First-principles data

PBEsol gives ScInO₃ [No. 221] a length of lattice vector a of 4.011 Å, a density ρ of 5.346 g/cm^3 and an average nearest-neighbor distance of 2.172 Å.
PBE gives BaYAs [No. 139] (-1% (110) biaxial strain) a length of lattice vector a of 4.447 Å, a c-axis length of 17.41 Å, a density ρ of 5.812 g/cm^3, an average nearest-neighbor distance of 2.937 Å, a shortest As–X distance (X in the first shell) of 2.844 Å and a maximum distance from As to its first-shell neighbors of 3.450 Å.
LDA gives PdNiSi2 [Pmn21] (+3% uniaxial strain along [001]) a length of lattice vector a of 3.303 Å, a b-axis lattice constant of 5.344 Å, a c-axis length of 5.957 Å, a density ρ of 6.989 g/cm^3, an average nearest-neighbor distance of 2.328 Å and a shortest Si–X distance (X in the first shell) of 2.324 Å.
PBEsol gives PdCoGaAl [No. 99] (at 8 GPa) a length of lattice vector a of 2.839 Å, a c-axis length of 6.096 Å, a density ρ of 8.857 g/cm^3, an average nearest-neighbor distance of 2.473 Å, a shortest Ga–X distance (X in the first shell) of 2.431 Å and a maximum distance from Ga to its first-shell neighbors of 2.839 Å.
r2SCAN predicts that TiNbGe₂ [No. 65] (-1.5% (001) biaxial strain) has a length of lattice vector a of 3.593 Å, a b-axis lattice constant of 4.673 Å, a c-axis length of 7.692 Å, a density ρ of 7.355 g/cm^3, an average nearest-neighbor distance of 2.613 Å and a shortest Ge–X distance (X in the first shell) of 2.594 Å.
PBEsol gives ScNbO₄ (scandium niobate) [No. 115] (at 20 GPa) a length of lattice vector a of 3.399 Å, a c-axis length of 4.937 Å, a density ρ of 5.878 g/cm^3, an average nearest-neighbor distance of 1.983 Å, a shortest O–X distance (X in the first shell) of 1.954 Å and a maximum distance from O to its first-shell neighbors of 2.011 Å.
In experiments on BaB2S4 (Cc), a = 6.646, b = 15.7, c = 6.031 Å (diffraction structure determination, on the paper's own axes). PBEsol gives BaB₂S₄ [No. 9] a length of lattice vector a of 6.631 Å, a b-axis lattice constant of 15.60 Å, a c-axis length of 6.001 Å, a density ρ of 3.288 g/cm^3, an average nearest-neighbor distance of 2.028 Å and an interaxial angle β in the conventional cell of 110.8 degrees.
PBEsol gives ZrNb₄VN₆ [No. 156] (at 8 GPa) a length of lattice vector a of 3.064 Å, a c-axis length of 14.93 Å, a density ρ of 8.181 g/cm^3, an average nearest-neighbor distance of 2.147 Å, a shortest Nb–X distance (X in the first shell) of 2.164 Å and a maximum distance from Nb to its first-shell neighbors of 2.183 Å.
As measured, Si3N4 (P31c) has a = 7.748, c = 5.618 Å (hexagonal, 298 K, hexagonal form with the longer c axis) and a density of 3.18 g/cm³ (α hexagonal, theoretical density). PBE gives alpha-silicon nitride [No. 159] a length of lattice vector a of 7.809 Å, a c-axis length of 5.661 Å, a density ρ of 3.117 g/cm^3, an average nearest-neighbor distance of 1.739 Å, a shortest N–X distance (X in the first shell) of 1.733 Å and a maximum distance from N to its first-shell neighbors of 1.761 Å.
r2SCAN gives CoNiSi₄ [No. 166] a length of lattice vector a of 3.766 Å, a c-axis length of 37.06 Å, a density ρ of 5.032 g/cm^3 and an average nearest-neighbor distance of 2.279 Å.
In experiments on TaCl2I2 (Immm), a = 7.485 Å (single crystal, 295 K, single-crystal X-ray diffraction, on the paper's own axes). r²SCAN+D3(BJ) gives TaCl₂I₂ [No. 71] a length of lattice vector a of 7.511 Å, a b-axis lattice constant of 8.206 Å, a c-axis length of 9.848 Å, a density ρ of 5.533 g/cm^3 and an average nearest-neighbor distance of 2.522 Å.
PBEsol predicts that BaPbH₆ [No. 166] (at 12 GPa) has a length of lattice vector a of 6.639 Å, a c-axis length of 6.584 Å, a density ρ of 6.950 g/cm^3, an average nearest-neighbor distance of 1.970 Å, a shortest Ba–X distance (X in the first shell) of 2.397 Å and a maximum distance from Ba to its first-shell neighbors of 2.498 Å.